{"compound": "B33 HfPt", "space_group": "Cmcm", "method": "MACE-MPA-0 (a learned potential that was trained on PBE), at its own relaxed structure and not DFT's", "formation energy [eV/atom]": -1.14, "experiment": "formation enthalpy = -226 kJ/mol (experimental value quoted from Gachon et al.)"}
{"compound": "MoSi2-type OsAl₂", "method": "revTPSS", "formation energy [eV/atom]": -0.54}
{"compound": "α-KNO₃", "space_group": "No. 62", "method": "RPBE", "formation energy [eV/atom]": -0.90, "experiment": "formation enthalpy = -492.8 kJ/mol (orthorhombic, 298 K)"}
{"compound": "Heusler Rh₂MnSn", "method": "r2SCANh", "formation energy [eV/atom]": -0.73}
{"compound": "rock-salt YS", "space_group": "Fm-3m", "method": "PBE+D3", "formation energy [eV/atom]": -2.17}
{"compound": "Tl₃VS₄", "space_group": "No. 217", "method": "DFT (LDA)", "formation energy [eV/atom]": -0.57}
{"compound": "Na2WO4", "space_group": "Fd-3m", "method": "optB86b-vdW", "formation energy [eV/atom]": -2.29, "experiment": "formation enthalpy = -370.2 kcal/mol, or -2.293 eV/atom (298 K)"}
{"compound": "spinel Fe₂GeO₄", "method": "vdW-DF-cx", "formation energy [eV/atom]": -1.34}
{"compound": "Nb₂CAs MAX phase", "method": "DFT-PBEsol", "formation energy [eV/atom]": -0.74}
{"compound": "PbB₄O₇", "space_group": "No. 31", "method": "optB88-vdW", "formation energy [eV/atom]": -2.45, "experiment": "formation enthalpy = -2858 kJ/mol (298 K)"}
{"compound": "delafossite AgInO2", "space_group": "R-3m", "method": "HSEsol", "formation energy [eV/atom]": -1.12}
{"compound": "Zr₅Pb₃", "space_group": "No. 193", "method": "LAK", "formation energy [eV/atom]": -0.25, "experiment": "formation enthalpy = -404 kJ/mol (give or take 0.032, by direct synthesis calorimetry)"}
{"compound": "Cs₃Cu₂I₅", "space_group": "No. 62", "method": "DFT-PBEsol", "formation energy [eV/atom]": -0.99}
{"compound": "PbAlO(BO3)", "space_group": "Pnma", "method": "HSE06+D3", "formation energy [eV/atom]": -2.43}
{"compound": "gamma-WO₃", "method": "DFT-PBEsol", "formation energy [eV/atom]": -2.20, "experiment": "formation enthalpy = -195.7 kcal/mol (298 K)"}
{"compound": "heazlewoodite (Ni₃S₂)", "method": "vdW-DF-cx", "formation energy [eV/atom]": -0.43, "experiment": "formation enthalpy = -216 kJ/mol (298.15 K, high-temperature oxide-melt solution calorimetry)"}